Task: estimate the LDA+U result for FePbF₆ in R3̄ (cell parameters taken from FeSnF₆).
Answer: DOS within ~0.2 eV of E_F 0.233 states/eV per atom, spin polarisation in the vicinity of the Fermi level -46.04 % and largest single-site spin moment (m_max) 4.214 μ_B

Q: What does r2SCAN+rVV10 give for MgScAgNi in F4̄3m?
A: The DOS within ~0.2 eV of E_F is 0.635 states/eV per atom and the average Fermi velocity is 5.604 10⁵ m/s.

Q: What does HSE06 hybrid DFT give for TaRhAgCu in F4̄3m (cell parameters taken from TaRhCoCu)?
A: The DOS within ~0.2 eV of E_F is 0.675 states/eV per atom and the average Fermi velocity is 3.386 10⁵ m/s.

Task: estimate the r2SCAN+SOC result for WCuAl₄ in P4/mmm.
Answer: DOS within ~0.2 eV of E_F 0.420 states/eV per atom

Q: What does r2SCAN meta-GGA give for Sr₂NiCuSb₂ in P6̄m2 (biaxial ε_∥ = -2.4%, (0001) plane)?
A: The DOS within ~0.2 eV of E_F is 0.385 states/eV per atom, the elastic strain energy is 15.24 meV per atom and the mean in-plane stress (negative in compression) is -4.239 GPa.

Task: estimate the vdW-DF3-opt1 result for Pb2MgSn2S5 in R-3m.
Answer: DOS within ~0.2 eV of E_F 0.019 states/eV per atom

Q: What does r2SCAN meta-GGA give for bcc Mo (uniaxial strain ε = +1% along [110])?
A: The DOS within ~0.2 eV of E_F is 0.570 states/eV per atom, the average Fermi velocity is 8.383 10⁵ m/s, the isotropically averaged Drude plasma energy is 8.599 eV, the product of resistivity and electron mean free path, averaged over directions is 6.337 10⁻¹⁶ Ω m², the elastic strain energy is 1.644 meV per atom and the stress along the uniaxial loading direction (positive for tension) is 3.185 GPa.
When Mo (Im-3m) is measured, the product of resistivity and mean free path is 7.7 10⁻¹⁶ Ω m² (film, 295 K, by Fuchs' model, Fuchs-Sondheimer fit of resistivity against thickness). When unstrained Mo (Im-3m) is measured, the plasma energy is 7.2 eV (295 K, Drude fit).

Q: What does OFR2 give for Ga₂AlBSb₄ in P3m1 (biaxial ε_∥ = +2%, (0001) plane)?
A: The DOS within ~0.2 eV of E_F is 0.049 states/eV per atom, the elastic strain energy is 7.294 meV per atom and the mean in-plane stress (negative in compression) is 2.425 GPa.

Q: What does r2SCAN meta-GGA give for PdCo₃Si₄ in R3?
A: The DOS within ~0.2 eV of E_F is 0.419 states/eV per atom, the modulus of rigidity (Hill average) is 94.07 GPa, the polycrystalline Young's modulus (Hill) is 247.6 GPa, the C11 is 352.6 GPa, the C12 is 154.9 GPa and the C13 is 158.5 GPa.

Q: What does r2SCAN+rVV10 give for Hf₄W in I4/m?
A: The DOS within ~0.2 eV of E_F is 1.156 states/eV per atom.

Q: What does DFT (PBEsol) give for HfTiPd₂W₂ in Imm2 (uniaxial strain ε = +2.25% along [010])?
A: The DOS within ~0.2 eV of E_F is 1.161 states/eV per atom, the elastic strain energy is 7.135 meV per atom and the stress along the uniaxial loading direction (positive for tension) is 5.444 GPa.

Task: estimate the rev-vdW-DF2 result for NiCuSb₂ in P3̄m1.
Answer: DOS within ~0.2 eV of E_F 0.413 states/eV per atom and average Fermi velocity 6.914 10⁵ m/s

Task: estimate the DFT-LDA result for RhCuAl2 in P4/mmm.
Answer: DOS within ~0.2 eV of E_F 0.283 states/eV per atom, average Fermi velocity 7.452 10⁵ m/s, modulus of rigidity (Hill average) 74.17 GPa, polycrystalline Young's modulus (Hill) 195.1 GPa, ν (Hill average) 0.315 and speed of sound (longitudinal, polycrystalline) 6.194 km/s

Task: estimate the DFT-LDA result for NbRuNiCu in Pmmm (remark: doubtful: the average over energy may be far from the value at the Fermi level itself, and can even change the other way).
Answer: DOS within ~0.2 eV of E_F 0.267 states/eV per atom

Q: What does r2SCAN meta-GGA give for MgIrGa in I4mm?
A: The DOS within ~0.2 eV of E_F is 0.359 states/eV per atom and the average Fermi velocity is 3.372 10⁵ m/s.

Task: estimate the optB88-vdW result for Zr₈Pd in I4/mmm (cell parameters taken from Ta₈Pd).
Answer: DOS within ~0.2 eV of E_F 1.254 states/eV per atom